DFT results

DFT-r2SCAN predicts that the (110) surface of CaSnO3 [Pnma] has a surface energy of 1.4 J m-2.

r²SCAN+rVV10 predicts that a neutral missing selenium atom (v_{Se}) in Al₂Ge₃Se₂ [R3̄m] has a total magnetic moment change ΔM upon vacancy formation of 0.00 μB.

DFT-r2SCAN predicts that TaNb5Se8 [Pm] has an enthalpy of formation of -1.0 eV per atom.

r²SCAN+rVV10 predicts that Ru₃BiSb₅ [Pc] has an enthalpy of formation of -0.2 eV per atom.

RPBE gives the (100) surface plane of monoclinic NiP₂ an adsorption energy of HCOO calculated with the RPBE functional of -0.55 eV.

the study of a defect (r²SCAN+rVV10, against HSE06's band edges) gives boron on the carbon site (B_{C}) in (CS₂)(S₁₂) [R3̄m] a defect formation energy at mid-gap under the most favorable growth conditions of 0.61 eV.

Measurements on Ca4Al6O13 (I-43m) find a volume of 15.12 Å³/atom (diffraction). DFT-PBEsol predicts that sodalite-type Ca₄Al₆O₁₃ has a cell volume per atom of 15 Å³ per atom.

DFT-r2SCAN predicts that ScRu₂Al₂ [I4/mmm] has a G of 82 GPa and an elastic modulus of 211 GPa.

r²SCAN+rVV10 predicts that La₅Bi₃ [P6₃/mcm] has a G of 28 GPa and an elastic modulus of 72 GPa.

DFT-r2SCAN gives Ti₄Nb₂N₇ [P3̄m1] a cell volume per atom of 10 Å³ per atom.

DFT-r2SCAN predicts that Th₂AlC [Pmma] (ISPIN = 1) has a cell volume per atom of 24 Å³ per atom.

DFT-r2SCAN gives a dilute Cu solute in tetragonal Mo₂N an E_sol(Cu) of 0.85 eV, a dissolution energy of copper at saturation of 0.85 eV, a lattice volume change per dissolved copper atom of -0.8 Å^3 and a ΔH_sol(saturation) − ΔH_sol(elemental reference) of 0.00 eV.

DFT-r2SCAN gives Mg₃RuGa₂ [Immm] an enthalpy of formation of -0.2 eV per atom.

DFT-r2SCAN gives La₁₂Ce₄OTe₃₁ [Cm] (remark: the magnetic order is undecided) a net magnetic moment μ of 0.0 Bohr magnetons per atom.

RPA, on RPBE's structures gives the (110) surface plane of Rh₂ZnGe [Fm3̄m] (sites: 1) a RPA adsorption energy of H of -0.43 eV.

DFT-r2SCAN gives the (111) surface plane of Bi₃Ir₃O₁₁ [Pn3̄] a workfunction of 5.4 eV.